First-principles data

PBE+D3(BJ) gives trigonal W2Mo2SSe7 (No. 156) ((0001) in-plane biaxial strain of -1.5%) an a-axis lattice constant of 3.213 Å, a c lattice constant of 25.52 Å, a calculated density of 8.330 g/cm³, a mean distance to the closest neighbouring atom of 2.502 Å, a smallest first-neighbour distance of tungsten of 2.412 Å and a longest center-to-vertex distance in the W coordination polyhedron of 2.532 Å. AM05 predicts that hexagonal ordered Hf0.5Zr0.5N (No. 187) (under uniaxial strain of +1% in the [1-100] direction) has a near-Fermi-level density of states (DOS, window half-width ≈ 0.2 eV) of 0.267 states/eV per atom. MACE-MPA-0 (machine-learned potential) predicts that monoclinic CoPt3Ge2Si2 (No. 6) (remark: without LO-TO splitting) has a maximum zone-center phonon frequency (no LO-TO splitting) of 396 cm-1. PBEsol0 predicts that monoclinic Ge4SSeTe2 (No. 12) has a calculated direct band gap of 0.832 eV. DFT (r2SCAN) gives fluorite-type gold dialuminide a volume of 18.2 Å3/atom. When AuAl2 (Fm-3m) is measured, the volume is 18.00 Å³/atom (diffraction). SevenNet-l3i5 (machine-learned potential) predicts that trigonal ordered In0.5Ga0.5P (No. 156) (under 6 GPa) has a volume of 21.7 Å3/atom. DFT (PBE) predicts that tetragonal TaW6 (No. 139) ((001) in-plane biaxial strain of +0.75%) has an energy difference ΔE with respect to the unstrained lattice of 3.044 meV atom⁻¹ and an average in-plane stress (tensile positive) of 3.959 GPa. DFT (PBE) predicts that Li8MgCo4Hg3 (P-42m) has a volume of 15.2 Å3/atom. PET-OMat-S (machine-learned potential) gives NbRh3 (Pm-3m) a lowest zone-centre optic mode frequency (negative when imaginary) of 145.2 cm-1. DFT (PBE) gives rhombohedral ScAgSe2 (No. 160) (at the lattice parameters of ScAgS2) a hole effective mass (harmonic mean over directions) of 0.286 mₑ. HSE06@PBE predicts that KMoAl2F6 (Fm-3m) has a calculated bandgap energy of 1.54 eV. MACE-MPA-0 (machine-learned potential) gives ZnSiBi2 (P4/mmm) a bulk modulus B_0 of 50 GPa. DFT (PBEsol) gives Co7Cu (C2/m) (-1% uniaxial strain along [001]) a near-Fermi-level density of states (DOS, window half-width ≈ 0.2 eV) of 1.089 states/eV per atom, a spin polarisation of the electronic states near the Fermi level of -71.85 %, a highest spin moment of any atom of 1.666 Bohr magnetons, an energy difference ΔE with respect to the unstrained lattice of 0.679 meV atom⁻¹ and an applied uniaxial stress (σ > 0 for tension) of -1.688 GPa. DFT (r2SCAN) gives rhombohedral SrAl2HfO6 (No. 155) a volume of 10.2 Å3/atom. DFT (PBEsol) predicts that monoclinic SrHfRu4Si4 (No. 12) ((010) in-plane biaxial strain of +0.8%) has a longest center-to-vertex distance in the Hf coordination polyhedron of 3.514 Å and a lattice strain Δd/d_0 of the (010) planes of -0.728 %. DFT (r2SCAN) gives elemental gallium-II (No. 220) an a-axis lattice constant of 5.979 Å, a calculated density of 6.501 g/cm³ and a mean distance to the closest neighbouring atom of 2.796 Å. As measured, Ga (face-centred orthorhombic, Cmce) has a density of 5.91 g/cm³ (293 K). DFT (PBE) predicts that orthorhombic TiNi2Zn (No. 47) has a volume of 12.9 Å3/atom. DFT (PBE) gives Sr2ZrTiO6 (P4/mmm) a lowest zone-centre optic mode frequency (negative when imaginary) of -273.9 cm-1. DFT (PBEsol) predicts that tetragonal iron difluoride (No. 136) (under uniaxial strain of +1% in the [110] direction) (remark: not the ground state) has an a-axis lattice constant of 5.025 Å, a c lattice constant of 2.796 Å, a calculated density of 4.415 g/cm³, a mean distance to the closest neighbouring atom of 2.021 Å, a smallest first-neighbour distance of iron of 2.013 Å and a longest center-to-vertex distance in the Fe coordination polyhedron of 2.079 Å. As measured, unstrained FeF2 (rutile, P42/mnm) has a = 4.696, c = 3.308 Å (single crystal, 298 K, single-crystal X-ray diffraction) and a density of 4.28 g/cm³. LDA (VWN) predicts that tetragonal MoGeSi (No. 107) ((001) in-plane biaxial strain of +1%) has a calculated bandgap energy of 0.00 eV. DFT (PBE) predicts that NiAs-type molybdenum mononitride (No. 194) (under uniaxial strain of +3% in the [11-20] direction) has a volume of 10.3 Å3/atom. In the lab, unstrained MoN (P63mc) shows a volume of 10.01 Å³/atom (diffraction). DFT (r2SCAN) gives a sheet of InS (-0.5% biaxial strain in its plane) a mean distance to the closest neighbouring atom of 2.524 Å, a height difference Δz between the highest and lowest atoms of 3.122 Å, a smallest first-neighbour distance of sulfur of 2.524 Å and a longest center-to-vertex distance in the S coordination polyhedron of 2.585 Å. PET-MAD-S 1.6 (machine-learned potential) gives hexagonal Ti9Nb (No. 187) (under uniaxial strain of -3% in the [0001] direction) a volume of 17.3 Å3/atom. AM05 predicts that MnNi2Si (Fm-3m) (remark: doubtful: it includes the strain energy of another functional's geometry) has a formation energy per atom of -0.42 eV per atom. DFT (PBEsol) predicts that orthorhombic ditantalum pentoxide (No. 25) ((001) in-plane biaxial strain of +1%) has an energy difference ΔE with respect to the unstrained lattice of 2.745 meV atom⁻¹ and an average in-plane stress (tensile positive) of 3.902 GPa. DFT (PBEsol) predicts that orthorhombic ordered Hf0.5Zr0.5O2 (No. 59) (under 3 GPa) has a volume of 10.8 Å3/atom. DFT (PBEsol) gives SnSi11 (P-4m2) (+1% biaxial strain in the (001) plane) (remark: doubtful: the gap is so narrow that the bands may be crossed or inverted) a calculated bandgap energy of 0.14 eV. PET-MAD-S 1.6 (machine-learned potential) predicts that trigonal Ag2CuSn (No. 156) has a bulk modulus B_0 of 83 GPa. PET-OMat-S (machine-learned potential) gives SrAgOF (P4/nmm) (remark: without LO-TO splitting) a maximum zone-center phonon frequency (no LO-TO splitting) of 361 cm-1. GW (G₀W₀@PBEsol) predicts that cuprite (red copper oxide) has a calculated direct band gap of 1.302 eV. Measurements on Cu2O (Pn-3m) find a band gap of 2.17 eV (cuprite). hybrid DFT (HSE06) predicts that monoclinic ordered Ga0.125Al0.875P (No. 6) ([010] axis strained by +2%, remaining dimensions unchanged) has a calculated bandgap energy of 2.38 eV. vdW-DF-C09 gives trigonal WMo3S7Se (No. 156) ((0001) in-plane biaxial strain of +2%) a calculated direct band gap of 1.063 eV.